Calculated properties

In the lab, unstrained CuInO2 (delafossite, R-3m) shows a = 3.292, c = 17.388 Å. PBE gives 3R-CuInO$_{2}$ (-1.6% (10-10) biaxial strain) an a of 3.388 Å, a unit cell dimension c of 17.24 Å, a calculated density of 6.216 g/cm³, an average nearest-neighbor distance ⟨d$_{NN}$⟩ of 1.922 Å, a smallest first-neighbour distance of indium of 2.192 Å and a maximum first-shell bond length around indium of 2.222 Å. In experiments on YMnGe (Pnma), a = 7.043, b = 4.107, c = 8.17 Å (diffraction, on the paper's own axes). PBE gives YMnGe (yttrium manganese germanide) [Pnma, no. 62] an a of 7.040 Å, a cell length b of 4.144 Å and a unit cell dimension c of 7.975 Å. Measurements on PtNi3 (Pm-3m) find a = 3.67 Å (cP4). PBE predicts that L12 PtNi3 [Pm-3m] has an a of 3.654 Å, a calculated density of 12.63 g/cm³, an average nearest-neighbor distance ⟨d$_{NN}$⟩ of 2.584 Å, a smallest first-neighbour distance of platinum of 2.584 Å and a maximum first-shell bond length around platinum of 2.584 Å. PBEsol gives Pb2SnSe2Te [Imm2] an a of 4.354 Å, a cell length b of 6.197 Å, a unit cell dimension c of 13.08 Å, a calculated density of 7.702 g/cm³ and an average nearest-neighbor distance ⟨d$_{NN}$⟩ of 3.029 Å. LDA gives ordered Hf$_{0.25}$Zr$_{0.75}$O$_{2}$ [C222, no. 21] (+1.5% (100) biaxial strain) an a of 5.503 Å, a cell length b of 10.71 Å, a unit cell dimension c of 5.697 Å, a calculated density of 5.740 g/cm³, an average nearest-neighbor distance ⟨d$_{NN}$⟩ of 2.048 Å and a smallest first-neighbour distance of zirconium of 2.054 Å. PBEsol predicts that Ce$_{3}$ZrO$_{8}$ (cerium zirconium oxide) [P4/mmm, no. 123] (initialized in the P4/mmm phase) has an a of 3.753 Å, a unit cell dimension c of 10.66 Å, a calculated density of 7.069 g/cm³, an average nearest-neighbor distance ⟨d$_{NN}$⟩ of 2.289 Å and a d$_{min}$(Zr–any atom) of 2.247 Å. PBE+U gives Rb$_{2}$Ni$_{3}$MnF$_{12}$ (rubidium nickel manganese fluoride) [R-3m, no. 166] an a of 7.248 Å and a unit cell dimension c of 18.27 Å. PBE predicts that Ta$_{2}$N$_{2}$PCl [Pc, no. 7] has an a of 6.012 Å, a cell length b of 5.333 Å, a unit cell dimension c of 5.563 Å, a calculated density of 8.692 g/cm³, an average nearest-neighbor distance ⟨d$_{NN}$⟩ of 2.224 Å and a conventional-cell β of 102.1 °. PBEsol predicts that AuAlZr$_{2}$O$_{6}$ (gold aluminum zirconium oxide) [Pmm2, no. 25] (external pressure of 5 GPa) has an a of 3.517 Å, a cell length b of 8.976 Å, a unit cell dimension c of 4.029 Å, a calculated density of 6.560 g/cm³, an average nearest-neighbor distance ⟨d$_{NN}$⟩ of 1.970 Å and an average nearest-neighbor distance at the 5-coordinate Zr site of 2.029 Å. PBEsol gives MoGeO$_{4}$ [I-4m2, no. 119] (external pressure of 6 GPa) an a of 3.750 Å, a unit cell dimension c of 9.718 Å, a calculated density of 5.651 g/cm³, an average nearest-neighbor distance ⟨d$_{NN}$⟩ of 1.915 Å and an average nearest-neighbor distance at the 6-coordinate Mo site of 1.970 Å. rVV10 gives TaSi$_{4}$C$_{3}$Ge$_{2}$ [P3m1, no. 156] an a of 3.061 Å, a unit cell dimension c of 18.13 Å, a calculated density of 5.357 g/cm³, an average nearest-neighbor distance ⟨d$_{NN}$⟩ of 2.101 Å, a smallest first-neighbour distance of tantalum of 2.125 Å and a maximum first-shell bond length around tantalum of 2.125 Å. PBEsol predicts that ordered Ba$_{0.5}$Ca$_{0.5}$TiO$_{3}$ [Fm-3m, no. 225] has an a of 7.839 Å, a calculated density of 5.089 g/cm³, an average nearest-neighbor distance ⟨d$_{NN}$⟩ of 2.122 Å, a smallest first-neighbour distance of barium of 2.772 Å and a maximum first-shell bond length around barium of 2.772 Å. r²SCAN+rVV10 gives GeO [P4/nmm, no. 129] an a of 3.554 Å, a unit cell dimension c of 4.304 Å, a calculated density of 5.414 g/cm³, an average nearest-neighbor distance ⟨d$_{NN}$⟩ of 2.054 Å, a smallest first-neighbour distance of germanium of 2.054 Å and a maximum first-shell bond length around germanium of 2.054 Å. LDA predicts that Ag$_{2}$SiTeO$_{6}$ [R3, no. 146] (+1.2% (0001) biaxial strain) has an a of 5.027 Å, a unit cell dimension c of 16.38 Å, a calculated density of 6.494 g/cm³, an average nearest-neighbor distance ⟨d$_{NN}$⟩ of 1.922 Å, a smallest first-neighbour distance of silicon of 1.793 Å and a maximum first-shell bond length around silicon of 1.821 Å. PBE predicts that SnSi$_{5}$C$_{6}$ [P3m1, no. 156] has an a of 3.178 Å, a unit cell dimension c of 15.67 Å, a calculated density of 4.014 g/cm³, an average nearest-neighbor distance ⟨d$_{NN}$⟩ of 1.906 Å, a smallest first-neighbour distance of carbon of 1.849 Å and a maximum first-shell bond length around carbon of 2.060 Å. PBEsol predicts that Co$_{2}$Ni$_{2}$VGe (cobalt nickel vanadium germanide) [P3m1, no. 156] (external pressure of 5 GPa) has an a of 3.928 Å, a unit cell dimension c of 4.849 Å, a calculated density of 9.195 g/cm³, an average nearest-neighbor distance ⟨d$_{NN}$⟩ of 2.365 Å and an average nearest-neighbor distance at the 14-coordinate V site of 2.570 Å. PBE predicts that ordered HgSe$_{0.5}$Te$_{0.5}$ [R3m, no. 160] (uniaxial strain ε = -1% along [0001]) has an a of 4.584 Å, a unit cell dimension c of 22.13 Å, a calculated density of 7.519 g/cm³, an average nearest-neighbor distance ⟨d$_{NN}$⟩ of 2.749 Å, a smallest first-neighbour distance of selenium of 2.699 Å and a maximum first-shell bond length around selenium of 2.766 Å. PBEsol predicts that ordered W$_{0.5}$Mo$_{0.5}$Ge$_{0.5}$Si$_{1.5}$ [P4mm, no. 99] has an a of 3.227 Å, a unit cell dimension c of 7.921 Å, a calculated density of 8.792 g/cm³ and an average nearest-neighbor distance ⟨d$_{NN}$⟩ of 2.596 Å. PBEsol gives GeSi$_{2}$O$_{6}$ [C2, no. 5] (+3% (001) biaxial strain) an a of 8.917 Å, a cell length b of 5.069 Å, a unit cell dimension c of 5.460 Å, a calculated density of 3.025 g/cm³, an average nearest-neighbor distance ⟨d$_{NN}$⟩ of 1.650 Å and a smallest first-neighbour distance of oxygen of 1.633 Å. Experiment gives FeB (Pnma) a = 5.501, b = 2.948, c = 4.06 Å (powder X-ray diffraction, on the paper's own axes) and a density of 6.75 g/cm³. PBEsol gives FeB (iron boride) [Pnma, no. 62] an a of 5.318 Å, a cell length b of 2.939 Å, a unit cell dimension c of 3.958 Å, a calculated density of 7.156 g/cm³, an average nearest-neighbor distance ⟨d$_{NN}$⟩ of 1.955 Å and a smallest first-neighbour distance of iron of 2.117 Å. PBEsol predicts that CuGa5Se8 [P-42m] has an a of 5.445 Å, a unit cell dimension c of 11.06 Å, a calculated density of 5.285 g/cm³, an average nearest-neighbor distance ⟨d$_{NN}$⟩ of 2.415 Å, a smallest first-neighbour distance of selenium of 2.395 Å and a maximum first-shell bond length around selenium of 2.486 Å. PBE predicts that PbRu$_{3}$O$_{8}$ (lead ruthenium oxide) [Cmmm, no. 65] (-1.5% (001) biaxial strain) has an a of 6.457 Å, a cell length b of 6.568 Å, a unit cell dimension c of 6.479 Å, a calculated density of 7.716 g/cm³, an average nearest-neighbor distance ⟨d$_{NN}$⟩ of 1.971 Å and a smallest first-neighbour distance of ruthenium of 1.917 Å. Experimentally, unstrained LuBi2O4Cl (P4/mmm) has a = 3.823, c = 8.856 Å (powder X-ray diffraction). PBE gives LuBi$_{2}$O$_{4}$Cl [P4/mmm, no. 123] (-1% (001) biaxial strain) an a of 3.816 Å, a unit cell dimension c of 9.101 Å, a calculated density of 8.673 g/cm³, an average nearest-neighbor distance ⟨d$_{NN}$⟩ of 2.390 Å, a smallest first-neighbour distance of lutetium of 2.333 Å and a maximum first-shell bond length around lutetium of 2.333 Å. r2SCAN predicts that Ti$_{3}$MoN$_{2}$ (titanium molybdenum nitride) [Imm2, no. 44] (uniaxial strain ε = -1.5% along [010]) has an a of 4.201 Å, a cell length b of 4.117 Å, a unit cell dimension c of 8.586 Å, a calculated density of 5.984 g/cm³, an average nearest-neighbor distance ⟨d$_{NN}$⟩ of 2.030 Å and a smallest first-neighbour distance of nitrogen of 1.987 Å. PBEsol predicts that In3N2As [Imm2] has an a of 3.726 Å, a cell length b of 11.35 Å, a unit cell dimension c of 5.344 Å, a calculated density of 6.575 g/cm³ and an average nearest-neighbor distance ⟨d$_{NN}$⟩ of 2.236 Å. PBEsol predicts that In3AsSb2 [Imm2] (+1.5% biaxial strain in the (001) plane) has an a of 4.581 Å, a cell length b of 13.73 Å, a unit cell dimension c of 6.250 Å, a calculated density of 5.599 g/cm³, an average nearest-neighbor distance ⟨d$_{NN}$⟩ of 2.713 Å and a smallest first-neighbour distance of indium of 2.650 Å. PBEsol predicts that Sr$_{3}$SnTi$_{2}$O$_{9}$ (strontium tin titanium oxide) [Cmmm, no. 65] (+2.4% (001) biaxial strain) has an a of 5.718 Å, a cell length b of 17.16 Å, a unit cell dimension c of 3.910 Å, a calculated density of 5.377 g/cm³, an average nearest-neighbor distance ⟨d$_{NN}$⟩ of 2.120 Å and a smallest first-neighbour distance of titanium of 1.956 Å. r2SCAN gives ordered Al$_{0.75}$Ga$_{0.25}$H$_{3}$ [R-3m, no. 166] an a of 6.378 Å, a unit cell dimension c of 15.72 Å, a calculated density of 1.464 g/cm³ and an average nearest-neighbor distance ⟨d$_{NN}$⟩ of 1.713 Å. PBEsol predicts that Cs$_{2}$LiGaCl$_{6}$ (cesium lithium gallium chloride) [Fm-3m, no. 225] (external pressure of 4 GPa) has an a of 9.657 Å, a calculated density of 4.094 g/cm³, an average nearest-neighbor distance ⟨d$_{NN}$⟩ of 2.579 Å and an average nearest-neighbor distance at the 6-coordinate Ga site of 2.355 Å. PBEsol gives a sheet of TiMo$_{2}$S$_{6}$ (titanium molybdenum sulfide) an a of 3.185 Å, a cell length b of 16.76 Å, an average nearest-neighbor distance ⟨d$_{NN}$⟩ of 2.381 Å and a z$_{max}$ − z$_{min}$ of the atomic positions of 3.358 Å. Experimentally, YB2 (P6/mmm) has a = 3.298, c = 3.843 Å (hexagonal) and a density of 5.07 g/cm³ (AlB2 type, X-ray density). PBEsol gives AlB2-type YB$_{2}$ an a of 3.272 Å, a unit cell dimension c of 3.819 Å, a calculated density of 5.184 g/cm³ and an average nearest-neighbor distance ⟨d$_{NN}$⟩ of 2.155 Å. PBEsol gives intermetallic SrCa$_{6}$Cd [P4/mmm, no. 123] (-1.6% (001) biaxial strain) an a of 5.526 Å, a unit cell dimension c of 9.750 Å, a calculated density of 2.457 g/cm³, an average nearest-neighbor distance ⟨d$_{NN}$⟩ of 3.568 Å, a smallest first-neighbour distance of cadmium of 3.454 Å and a maximum first-shell bond length around cadmium of 3.454 Å.